Task: estimate the rMS-RPBEl result for GaAl₂BN₄ (space group I4̄2m, No. 121) (at 9 GPa).
Answer: average volume per atom 9.2 Å3/atom

Q: What does SevenNet-l3i5 (machine-learned potential) give for Cu2ZnSiS4 (space group Pc) (+1.2% biaxial strain in the (100) plane)?
A: The average volume per atom is 18.6 Å3/atom.
In the lab, unstrained Cu2ZnSiS4 (Pmn21) shows a volume of 18.26 Å³/atom (296 K, diffraction).